Simulation summary

Zn2PtO4 (Cmmm) by MACE-MPA-0 (machine-learned potential) => shear modulus (Hill average) 36.07 GPa, Young's modulus (Hill average) 97.89 GPa, Poisson's ratio (Hill average) 0.357, longitudinal speed of sound in a polycrystal 4.574 km/s, transverse speed of sound in a polycrystal 2.157 km/s, elastic Debye temperature 316.3 K
SnHgS2 (No. 164) by PET-OMat-S (machine-learned potential) (remark: doubtful: it relaxed to a cell whose proportions differ from the given one's by over 8%) => shear modulus (Hill average) 8.08 GPa, Young's modulus (Hill average) 20.28 GPa, elastic constant C11 69.69 GPa, elastic constant C12 19.47 GPa, elastic constant C13 2.03 GPa, elastic constant C33 6.57 GPa
Ta8Li (No. 139) by PET-OMAD-S (machine-learned potential) => shear modulus (Hill average) 41.86 GPa, Young's modulus (Hill average) 115.8 GPa, elastic constant C11 200.3 GPa, elastic constant C12 145.3 GPa, elastic constant C13 147.7 GPa, elastic constant C33 198.2 GPa
B2AsBi (R3m) by PET-MAD-S 1.6 (machine-learned potential) => shear modulus (Hill average) 82.99 GPa, Young's modulus (Hill average) 195.7 GPa, elastic constant C11 218.3 GPa, elastic constant C12 47.34 GPa, elastic constant C13 32.77 GPa, elastic constant C33 251.9 GPa
ordered HgSe0.125Te0.875 (No. 42) by Stillinger-Weber (force field) => shear modulus (Hill average) 14.84 GPa, Young's modulus (Hill average) 39.95 GPa, Poisson's ratio (Hill average) 0.346, longitudinal speed of sound in a polycrystal 2.789 km/s, transverse speed of sound in a polycrystal 1.352 km/s, elastic Debye temperature 141.1 K
Cu2ZnCl4 (No. 121) by MACE-MPA-0 (machine-learned potential) => shear modulus (Hill average) 9.46 GPa, Young's modulus (Hill average) 23.61 GPa, elastic constant C11 22.98 GPa, elastic constant C12 8.63 GPa, elastic constant C13 13.30 GPa, elastic constant C33 25.59 GPa
Zr3Sc3Rh4In6 (No. 38) by MACE-MPA-0 (machine-learned potential) => shear modulus (Hill average) 41.77 GPa, Young's modulus (Hill average) 108.8 GPa, Poisson's ratio (Hill average) 0.302, longitudinal speed of sound in a polycrystal 4.353 km/s, transverse speed of sound in a polycrystal 2.317 km/s, elastic Debye temperature 283.3 K
PdSe2Br6 (P-1) by SevenNet-0+D3(BJ) (machine-learned potential) (remark: doubtful: it relaxed to a cell whose proportions differ from the given one's by over 8%) => shear modulus (Hill average) 3.84 GPa, Young's modulus (Hill average) 9.92 GPa, Poisson's ratio (Hill average) 0.290
zirconium germanate (No. 14) by MACE-MPA-0 (machine-learned potential) => shear modulus (Hill average) 94.74 GPa, Young's modulus (Hill average) 242.6 GPa, Poisson's ratio (Hill average) 0.280, longitudinal speed of sound in a polycrystal 7.503 km/s, transverse speed of sound in a polycrystal 4.145 km/s, elastic Debye temperature 610.3 K
Cd5CuO6 (No. 157) by SevenNet-l3i5 (machine-learned potential) => shear modulus (Hill average) 16.11 GPa, Young's modulus (Hill average) 45.77 GPa, elastic constant C11 124.5 GPa, elastic constant C12 94.92 GPa, elastic constant C13 82.24 GPa, elastic constant C33 107.3 GPa
Y2Se3 (P-3m1) by LDA+SOC => shear modulus (Hill average) 16.20 GPa, Young's modulus (Hill average) 44.86 GPa, elastic constant C11 83.74 GPa, elastic constant C12 59.56 GPa, elastic constant C13 56.21 GPa
LiAu2Al (No. 225) by PET-OMAD-S (machine-learned potential) => shear modulus (Hill average) 36.05 GPa, Young's modulus (Hill average) 96.83 GPa, elastic constant C11 124.5 GPa, elastic constant C12 91.83 GPa, elastic constant C44 60.75 GPa, Poisson's ratio (Hill average) 0.343
CO2 (Cmce) by rVV10 => shear modulus (Hill average) 4.77 GPa, Young's modulus (Hill average) 12.38 GPa, energy relative to the Pbcn structure -4.97 meV/atom, Poisson's ratio (Hill average) 0.297; vs lab value: CO2 (Pa-3): Poisson's ratio = 0.26 (80 K); CO2 (solid, Pa-3): Young's modulus = 13.12 GPa (80 K)
Ba4Hf3SnO12 (No. 123) by SevenNet-l3i5 (machine-learned potential) => shear modulus (Hill average) 96.56 GPa, Young's modulus (Hill average) 239.3 GPa, Poisson's ratio (Hill average) 0.239, longitudinal speed of sound in a polycrystal 6.002 km/s, transverse speed of sound in a polycrystal 3.513 km/s, elastic Debye temperature 472.3 K
Cs4InCuAs2 (No. 12) by PET-OMAD-S (machine-learned potential) => shear modulus (Hill average) 7.31 GPa, Young's modulus (Hill average) 19.11 GPa, Poisson's ratio (Hill average) 0.307, longitudinal speed of sound in a polycrystal 2.260 km/s, transverse speed of sound in a polycrystal 1.192 km/s, elastic Debye temperature 121.7 K
Rh2Pd3Pt3 (No. 21) by PET-OMAD-S (machine-learned potential) => shear modulus (Hill average) 77.83 GPa, Young's modulus (Hill average) 211.2 GPa, Poisson's ratio (Hill average) 0.357, longitudinal speed of sound in a polycrystal 4.673 km/s, transverse speed of sound in a polycrystal 2.205 km/s, elastic Debye temperature 303.7 K
BeMg3Te4 (No. 115) by SevenNet-0 (machine-learned potential) => shear modulus (Hill average) 15.43 GPa, Young's modulus (Hill average) 41.33 GPa, elastic constant C11 67.51 GPa, elastic constant C12 25.20 GPa, elastic constant C13 35.17 GPa, elastic constant C33 59.43 GPa
ordered Mg0.75Hg0.25S (No. 215) by PET-OMAD-S (machine-learned potential) => shear modulus (Hill average) 16.51 GPa, Young's modulus (Hill average) 45.17 GPa, elastic constant C11 69.33 GPa, elastic constant C12 50.71 GPa, elastic constant C44 24.23 GPa, Poisson's ratio (Hill average) 0.368
CsHgInCl6 (P312) by DFT (PBEsol) => shear modulus (Hill average) 4.98 GPa, Young's modulus (Hill average) 13.54 GPa, elastic constant C11 28.74 GPa, elastic constant C12 17.35 GPa, elastic constant C13 11.23 GPa
magnesiochromite (magnesium chromite) by PET-OMat-S (machine-learned potential) (remark: not the ground state) => shear modulus (Hill average) 84.02 GPa, Young's modulus (Hill average) 215.9 GPa, elastic constant C11 252.3 GPa, elastic constant C12 124.7 GPa, elastic constant C44 101.0 GPa, Poisson's ratio (Hill average) 0.285
Ta2PtAl3 (R-3m) by EAM (force field) (remark: doubtful: it relaxed to a cell whose proportions differ from the given one's by over 8%) => shear modulus (Hill average) 32.45 GPa, Young's modulus (Hill average) 90.00 GPa, elastic constant C11 174.0 GPa, elastic constant C12 115.2 GPa, elastic constant C13 108.1 GPa, elastic constant C33 182.6 GPa
Cr4Co2CAs (P-3m1), on the lattice of Cr4Zn2CAs by PET-OMat-S (machine-learned potential) => shear modulus (Hill average) 30.64 GPa, Young's modulus (Hill average) 84.36 GPa, elastic constant C11 160.8 GPa, elastic constant C12 110.5 GPa, elastic constant C13 60.81 GPa, elastic constant C33 241.9 GPa
Al3SbAs2 (P-3m1) by PET-OMAD-S (machine-learned potential) => shear modulus (Hill average) 35.26 GPa, Young's modulus (Hill average) 91.09 GPa, elastic constant C11 123.7 GPa, elastic constant C12 48.77 GPa, elastic constant C13 48.92 GPa, elastic constant C33 115.9 GPa
gold(I) iodide (No. 63) by PBEsol+D3(BJ) (remark: doubtful: it relaxed to a cell whose proportions differ from the given one's by over 8%) => shear modulus (Hill average) 12.56 GPa, Young's modulus (Hill average) 32.25 GPa, Poisson's ratio (Hill average) 0.284
InTlF6 (P3) by PET-MAD-S 1.6 (machine-learned potential) (remark: doubtful: it relaxed to a cell whose proportions differ from the given one's by over 8%) => shear modulus (Hill average) 17.86 GPa, Young's modulus (Hill average) 44.14 GPa, highest zone-centre vibration of the computed cell 588.4 cm⁻¹, energy relative to the R-3 order -0.823 meV/atom, Poisson's ratio (Hill average) 0.236, longitudinal speed of sound in a polycrystal 2.932 km/s
Hg6S4SeTe (No. 8) by Stillinger-Weber (force field) => shear modulus (Hill average) 20.60 GPa, Young's modulus (Hill average) 55.44 GPa, Poisson's ratio (Hill average) 0.346, longitudinal speed of sound in a polycrystal 3.321 km/s, transverse speed of sound in a polycrystal 1.612 km/s, elastic Debye temperature 180.1 K
La3Mn2O7 (No. 139) by DFT (PBEsol) (remark: doubtful) => shear modulus (Hill average) 74.77 GPa, Young's modulus (Hill average) 195.0 GPa, elastic constant C11 293.2 GPa, elastic constant C12 90.92 GPa, elastic constant C13 112.1 GPa, elastic constant C33 277.5 GPa
Cs2LiCrF6 (P-3m1) by DFT (PBEsol) => shear modulus (Hill average) 10.81 GPa, Young's modulus (Hill average) 28.65 GPa, elastic constant C11 47.06 GPa, elastic constant C12 20.72 GPa, elastic constant C13 8.99 GPa, elastic constant C33 75.88 GPa
C4H6Cl10Ge4 (No. 2) by PET-MAD-S 1.6+D3(BJ) (machine-learned potential) => shear modulus (Hill average) 4.93 GPa, Young's modulus (Hill average) 12.55 GPa, Poisson's ratio (Hill average) 0.274
CaLaRh4Ge4 (No. 123) by MACE-MPA-0 (machine-learned potential) => shear modulus (Hill average) 45.39 GPa, Young's modulus (Hill average) 116.4 GPa, elastic constant C11 150.7 GPa, elastic constant C12 59.28 GPa, elastic constant C13 66.75 GPa, elastic constant C33 118.9 GPa
CaHfSiGeO7 (No. 1) by MACE-MPA-0+D3(BJ) (machine-learned potential) => shear modulus (Hill average) 59.93 GPa, Young's modulus (Hill average) 156.6 GPa, Poisson's ratio (Hill average) 0.306, longitudinal speed of sound in a polycrystal 6.543 km/s, transverse speed of sound in a polycrystal 3.456 km/s, elastic Debye temperature 489.5 K
Ti2FeGa (F-43m), on the lattice of Mn2FeGa by PET-OMat-S (machine-learned potential) => shear modulus (Hill average) 77.89 GPa, Young's modulus (Hill average) 214.1 GPa, elastic constant C11 334.5 GPa, elastic constant C12 257.6 GPa, elastic constant C44 124.6 GPa, Poisson's ratio (Hill average) 0.374